Calculated properties

We ran PET-OMat-S (machine-learned potential) on TaPt3 (Pmmn) (-2% isotropic strain within the (001) plane) and found that its volume is 16 Å^3/atom. In experiments on unstrained TaPt3 (Pmmn), the volume is 15.39 Å³/atom (diffraction). When Cu is calculated with PBE+D3(BJ), the electronic density of states near the Fermi level (within about 0.2 eV) is 0.299 states/eV per atom, the Fermi velocity averaged over the Fermi surface is 10.94 10⁵ m/s, the modulus of rigidity (Hill average) is 62.57 GPa, the aggregate Young's modulus Y (VRH) is 166.9 GPa, the Poisson's ratio (Voigt–Reuss–Hill average) is 0.334 and the longitudinal acoustic velocity (polycrystalline average) is 5.216 km s⁻¹. As measured, it has a shear modulus of 44.1 GPa (fcc, polycrystal, annealed bar), a Young's modulus of 117 GPa (hard temper), a Poisson's ratio of 0.34 (isotropic) and a longitudinal speed of sound of 5.01 km/s (approximate). When Hf2ZrS3Se3 (P3m1) is calculated with PET-MAD-S 1.6+D3(BJ) (machine-learned potential), the volume is 24 Å^3/atom. When Ni3Si (Pm-3m) is calculated with PBE, the Poisson's ratio (Voigt–Reuss–Hill average) is 0.288, the longitudinal acoustic velocity (polycrystalline average) is 6.703 km s⁻¹, the transverse wave speed c_T in a polycrystalline solid is 3.659 km s⁻¹ and the Debye characteristic temperature from elastic data is 550.1 K. When PbAl2HfO6 (P4/mmm) is calculated with PBEsol, the volume is 10 Å^3/atom. When PdNiAu2Sn4 (P-3m1) is calculated with vdW-DF-C09, the volume is 20 Å^3/atom. We ran HSE06 on AgTlTe (Pnma) and found that its computed lowest direct bandgap is 1.223 eV. When macedonite (PbTiO3) (+1% uniaxial deformation along [001]) is calculated with PBEsol, the a is 3.867 angstrom, the c-axis lattice parameter is 4.248 angstrom, the D_calc is 7.923 g/cm³, the mean nearest-neighbour distance is 1.994 angstrom, the shortest bond length from Pb to its first coordination sphere is 2.491 angstrom and the longest Pb–neighbour distance in the first coordination sphere is 2.786 angstrom. Experiment gives unstrained PbTiO3 (tetragonal perovskite, P4mm) a = 3.9, c = 4.142 Å (298 K, X-ray powder diffraction). Experiment gives unstrained PbTiO3 (tetragonal, P4mm) a density of 7.94 g/cm³ (calculated from crystal structure). We ran LDA on anatase HfO2 (-0.5% isotropic strain within the (001) plane) (remark: doubtful) and found that its direction-averaged hole mass m_h (harmonic mean) is 1.115 m_e. When PbZnI4 (P3m1) (+2.4% isotropic strain within the (0001) plane) is calculated with PBE+D3(BJ), the strain along the (0001) plane normal is -1.706 %. When rutile FeF2 (P42/mnm) is calculated with PBE (remark: not the ground state; without LO-TO splitting), the top zone-centre optical mode is 423 cm⁻¹. In the lab, FeF2 (P42/mnm) shows a highest zone-centre phonon of 494 cm⁻¹ (Raman). We ran PBEsol on TiVO4 (Cmmm) and found that its electronic density of states near the Fermi level (within about 0.2 eV) is 0.483 states/eV per atom, its spin polarization ratio near the Fermi energy is 98.73 % and its largest atomic spin magnetic moment is 0.938 μ_B. We ran PBE on ZrTaV2N4 (R-3m) and found that its electronic density of states near the Fermi level (within about 0.2 eV) is 0.574 states/eV per atom. When cubic ZrN is calculated with PBEsol, the heat of formation is -2.0 eV per atom. When it is measured, the formation enthalpy is -365.5 kJ/mol (B1). When ZrMn4Al8 (I4/mmm) (at 4 GPa) is calculated with r2SCAN, the a is 8.569 angstrom, the c-axis lattice parameter is 4.802 angstrom, the D_calc is 4.962 g/cm³, the mean nearest-neighbour distance is 2.519 angstrom, the shortest bond length from Zr to its first coordination sphere is 2.928 angstrom and the longest Zr–neighbour distance in the first coordination sphere is 3.259 angstrom. When a 2D slab of NbWSe4 (+1.5% in-plane biaxial strain) is calculated with PBE, the electronic density of states near the Fermi level (within about 0.2 eV) is 0.538 states/eV per atom. We ran SevenNet-0 (machine-learned potential) on Pb2RuGeO6 (I4/m) and found that its lowest ω_opt(Γ) (< 0 if imaginary) is -71.36 cm⁻¹. When ZrWN2 (R-3m) is calculated with r2SCAN, the volume is 11 Å^3/atom. When ZnSnGe2O4 (I4mm) is calculated with HSE06, the computed E_g is 1.4 eV. When GaAlO3 (Cm) (+0.5% isotropic strain within the (001) plane) is calculated with PBE, the a is 12.25 angstrom, the b-axis length is 3.026 angstrom, the c-axis lattice parameter is 5.779 angstrom, the D_calc is 4.624 g/cm³, the mean nearest-neighbour distance is 1.845 angstrom and the shortest bond length from O to its first coordination sphere is 1.791 angstrom. We ran PBE+D3(BJ) on GeSiAs2Cl2 (C2) and found that its volume is 29 Å^3/atom. When HfSn2GeO8 (P2/m) is calculated with MACE-MPA-0+D3(BJ) (machine-learned potential), the modulus of rigidity (Hill average) is 96.71 GPa, the aggregate Young's modulus Y (VRH) is 249.0 GPa, the Poisson's ratio (Voigt–Reuss–Hill average) is 0.287, the longitudinal acoustic velocity (polycrystalline average) is 6.671 km s⁻¹, the transverse wave speed c_T in a polycrystalline solid is 3.644 km s⁻¹ and the Debye characteristic temperature from elastic data is 532.7 K. We ran PBEsol on YPtSb (F-43m) (-2% biaxial strain in the (001) plane) and found that its lowest ω_opt(Γ) (< 0 if imaginary) is 135.5 cm⁻¹. We ran PBE on AlIn2Ga3N6 (Cm) (+1% uniaxial deformation along [100]) and found that its volume is 13 Å^3/atom. When Sb2Se2Te (R3m) is calculated with rev-vdW-DF2, the heat of formation is -0.2 eV per atom. When W3MoS6Te2 (Pm) (-0.75% biaxial strain in the (001) plane) is calculated with PET-OMAD-S+D3(BJ) (machine-learned potential), the volume is 18 Å^3/atom. When Sr2FeH6 (Fm-3m) is calculated with r2SCAN, the computed E_g is 1.8 eV. When VGe2Sb (R3m) (+0.8% biaxial strain in the (0001) plane) is calculated with PBEsol, the volume is 19 Å^3/atom. We ran SevenNet-l3i5 (machine-learned potential) on Co2Cu3 (R-3m) and found that its bulk modulus B is 184 GPa. When TaZrS4 (P-6m2) (in the TaMoS4 lattice) is calculated with rVV10, the electronic density of states near the Fermi level (within about 0.2 eV) is 0.405 states/eV per atom. We ran PBEsol on In2GaSe3 (P-3m1) (in the In2GaTe3 lattice) (remark: doubtful) and found that its electronic density of states near the Fermi level (within about 0.2 eV) is 0.429 states/eV per atom. When Zn2SeTe (Pm) is calculated with PBEsol, the volume is 25 Å^3/atom.